{"formula": "NaCl-type LiBr", "xc": "r2SCAN", "volume [Å³/atom]": 20.8, "experimental value": "volume = 20.81 Å³/atom (diffraction)"}
{"formula": "CdCrO₄", "sg": "I4₁/amd", "xc": "LAK", "hole mass (harmonic mean over directions) [m_e]": 2.920}
{"formula": "MgZnSnSe₄", "sg": "I4̄", "case": "+1.5% shear strain between [001] and [100]", "xc": "PET-MAD-S 1.6 (machine-learned potential)", "energy relative to the unstrained cell [meV/atom]": 0.537, "shear stress [GPa]": 0.417}
{"formula": "HfSn₂SiO₈", "sg": "Pmmm", "case": "+1% biaxial strain in the (001) plane", "xc": "PBE", "hole mass (harmonic mean over directions) [m_e]": 2.164}